DFT results

Q: What does r²SCAN give for F$_{2}$H$_{2}$Na$_{2}$O$_{10}$S$_{3}$ in P1?
A: The r2SCAN high-frequency relative permittivity is 2.03.

Q: What does r²SCAN give for N$_{2}$SrTi in P4/nmm?
A: The r2SCAN high-frequency relative permittivity is 7.22.

Task: estimate the r²SCAN result for TaSbO4 in Pna21.
Answer: r2SCAN high-frequency relative permittivity 5.33

Task: estimate the r²SCAN result for B$_{2}$Mg$_{3}$N$_{4}$ in Ibam.
Answer: r2SCAN high-frequency relative permittivity 2.96

Q: What does r²SCAN give for F$_{7}$K$_{3}$Mg$_{2}$ in I4/mmm?
A: The r2SCAN high-frequency relative permittivity is 2.00.

Task: estimate the r²SCAN result for rock-salt LiBr in Fm-3m.
Answer: r2SCAN high-frequency relative permittivity 3.25
In experiments on LiBr (Fm-3m), the electronic permittivity is 3.16.

Task: estimate the r²SCAN result for CdAu2F8 in I4/m.
Answer: r2SCAN high-frequency relative permittivity 3.03

Task: estimate the r²SCAN result for BrF$_{2}$K in P4/mmm.
Answer: r2SCAN high-frequency relative permittivity 2.42

Task: estimate the r²SCAN result for Au$_{2}$P$_{5}$ in C2/m.
Answer: r2SCAN high-frequency relative permittivity 15.78

Task: estimate the r²SCAN result for KAlICl3 in Pna21.
Answer: r2SCAN high-frequency relative permittivity 2.61

Q: What does r²SCAN give for RbKSiF6 in P63mc?
A: The r2SCAN high-frequency relative permittivity is 1.93.

Q: What does r²SCAN give for Ca$_{3}$Cl$_{9}$Sb in Pm-3m?
A: The r2SCAN high-frequency relative permittivity is 4.42.

Task: estimate the r²SCAN result for Zn2SnS4 in I-42m.
Answer: r2SCAN high-frequency relative permittivity 5.76

Task: estimate the r²SCAN result for elpasolite-type AgCs$_{2}$F$_{6}$In.
Answer: r2SCAN high-frequency relative permittivity 2.51

Q: What does r²SCAN give for BiCsO$_{7}$Ta$_{2}$ in Amm2?
A: The r2SCAN high-frequency relative permittivity is 4.16.

Task: estimate the r²SCAN result for K$_{3}$La$_{3}$S$_{4}$Te$_{2}$ in R-3m.
Answer: r2SCAN high-frequency relative permittivity 5.00

Task: estimate the r²SCAN result for α-aluminum oxide hydroxide.
Answer: r2SCAN high-frequency relative permittivity 2.92

Task: estimate the r²SCAN result for elpasolite Cs2NaScF6.
Answer: r2SCAN high-frequency relative permittivity 2.29

Q: What does r²SCAN give for Cs2InGaBr6 in Fm-3m?
A: The r2SCAN high-frequency relative permittivity is 4.94.

Task: estimate the r²SCAN result for InBr in Cmcm.
Answer: r2SCAN high-frequency relative permittivity 7.46
Experiment gives it an electronic permittivity of 6.5.

Task: estimate the r²SCAN result for Cu$_{3}$KSe$_{2}$ in P-3m1.
Answer: r2SCAN high-frequency relative permittivity 5.66

Task: estimate the r²SCAN result for Tl2MgBr4 in I4/mmm.
Answer: r2SCAN high-frequency relative permittivity 4.00

Q: What does r²SCAN give for BiHgTe$_{3}$Tl in Cmcm?
A: The r2SCAN high-frequency relative permittivity is 17.91.

Task: estimate the r²SCAN result for cubic boron monoarsenide.
Answer: r2SCAN high-frequency relative permittivity 9.32

Q: What does r²SCAN give for beta-tin(II) selenide in Cmcm?
A: The r2SCAN high-frequency relative permittivity is 21.98.
Measurements on SnSe (Pnma) find an electronic permittivity of 18 (single crystal, along b, 295 K, far-infrared reflectance).

Q: What does r²SCAN give for zinc fluorogermanate in R-3?
A: The r2SCAN high-frequency relative permittivity is 2.16.

Q: What does r²SCAN give for rocksalt sodium fluoride in Fm-3m?
A: The r2SCAN high-frequency relative permittivity is 1.81.
Experimentally, NaF (Fm-3m) has an electronic permittivity of 1.74 (rocksalt, long-wavelength electronic).

Q: What does r²SCAN give for KNbSe2 in P63/mmc?
A: The r2SCAN high-frequency relative permittivity is 10.64.

Task: estimate the r²SCAN result for Ga2Al4O9 in C2/m.
Answer: r2SCAN high-frequency relative permittivity 3.22

Q: What does r²SCAN give for BeO$_{3}$Th in Pm-3m?
A: The r2SCAN high-frequency relative permittivity is 5.36.

Task: estimate the r²SCAN result for Kurrol's salt (sodium metaphosphate) in P2$_{1}$/c.
Answer: r2SCAN high-frequency relative permittivity 2.27

Task: estimate the r²SCAN result for tantalum orthoborate in I4$_{1}$/amd.
Answer: r2SCAN high-frequency relative permittivity 4.76